C6H16Br4Cu2N2 (P21/c): calculated and measured properties

Volume
- calculated, r2SCAN+rVV10: 10.82 Å³/atom
- lab: 11.35 Å³/atom (293 K, diffraction)